Calculated properties

formula  space group  system  observed  functional  mean atomic volume [Å^3/atom]
tetragonal NbTiN$_{2}$  P4/mmm, #123  -  -  MACE-MPA-0 (machine-learned potential)  10.3
CrTi2HfN4  P2/m  +1.6% biaxial strain in the (001) plane  -  LDA  9.6
trigonal Al$_{2}$Ga$_{4}$N$_{3}$P$_{3}$  P3m1, #156  at 3 GPa  -  SevenNet-l3i5 (machine-learned potential)  15.3
orthorhombic WCoP  Pnma, #62  at 6 GPa  -  PBE  12.0
cubic ordered Cs$_{0.5}$K$_{0.5}$  Pm$\bar{3}$m, #221  -  -  WC  91.6
monoclinic ordered Ta$_{0.5}$Nb$_{0.5}$W  P2/m, #10  -3% uniaxial strain along [100]  -  PET-MAD-S 1.6 (machine-learned potential)  16.7
orthorhombic TiZrSiGe  Pmm2, #25  -  -  PBE  17.4
AlTlS2  P63/mmc  -  -  r2SCAN  20.7
trigonal ordered Sn$_{0.25}$Ge$_{0.625}$Si$_{0.125}$  P3m1, #156  -  -  GFN1-xTB (tight binding)  25.8
CuPt-ordered GaP$_{0.5}$As$_{0.5}$  -  -  -  PBE  22.3
IrCo3Si4  Pm  -  -  MACE-MPA-0 (machine-learned potential)  12.4
hexagonal ordered InSe$_{0.5}$S$_{0.5}$  P$\bar{6}$m2, #187  +1.6% biaxial strain in the (0001) plane  -  PBE+D3(BJ)  28.2
orthorhombic NbTaZr$_{2}$N$_{4}$  Pmm2, #25  -1% biaxial strain in the (001) plane  -  r2SCAN  11.1
In6AlAs7  Cm  -0.8% uniaxial strain along [100]  -  MACE-MPA-0 (machine-learned potential)  28.6
YLuO3  P3m1  -  -  PBE  13.4
tetragonal FeZr$_{2}$Hf  P4/mmm, #123  -  -  PET-OMat-S (machine-learned potential)  19.3
ThNi2H2  P6/mmm, no. 191  -  volume = 10.25 Å³/atom (diffraction)  LDA  10.8
trigonal MoWS$_{3}$Se  P3m1, #156  +1.5% biaxial strain in the (0001) plane  -  PBE+D3(BJ)  18.4
monoclinic AlGaCu$_{2}$O$_{4}$  P2/m, #10  at 7.5 GPa  -  PBE  10.4
cubic PbCsBr$_{3}$  Pm$\bar{3}$m, #221  at 0.5 GPa  PbCsBr3 (Pm-3m) at ambient pressure: volume = 40.45 Å³/atom (diffraction)  PBE  42.2
tetragonal Nb$_{2}$CdLi$_{2}$O$_{7}$  I4/mmm, #139  -  -  MACE-MPA-0 (machine-learned potential)  12.3
VTaSi2  Pmmm  -  -  LDA  13.9
tetragonal Al$_{4}$Ga$_{4}$Fe$_{4}$Ho  I4/mmm, #139  -  -  PBE  14.6
Mn3Co  P4/mmm  -  -  PET-OMat-S (machine-learned potential)  11.9
monoclinic HgCdZn$_{2}$Te$_{4}$  Cm, #8  -  -  PBEsol  30.8
α-Bi$_{2}$SeO$_{5}$  Aem2, #39  -  volume = 15.91 Å³/atom (293 K, diffraction)  PET-OMAD-S+D3(BJ) (machine-learned potential)  15.3
orthorhombic TiZrPb$_{2}$O$_{6}$  Amm2, #38  -  -  PBEsol  13.5
CsAlO2  Fd-3m  -  volume = 16.60 Å³/atom (diffraction)  PBEsol  16.7
omeiite (OsAs2)  Pnnm  -  volume = 16.66 Å³/atom (298 K, diffraction)  LDA  16.6
hexagonal MoTiN$_{2}$  P6$_{3}$/mmc, #194  at 16 GPa  -  WC  9.3
monoclinic ordered Sn$_{0.5}$Si$_{0.5}$O$_{2}$  P2$_{1}$/c, #14  -  -  PBEsol  9.1
hexagonal La$_{2}$O$_{3}$  P$\bar{3}$m1, #164  -0.75% biaxial strain in the (10-10) plane  unstrained La2O3 (Ia-3): volume = 18.62 Å³/atom (diffraction)  PBEsol  15.8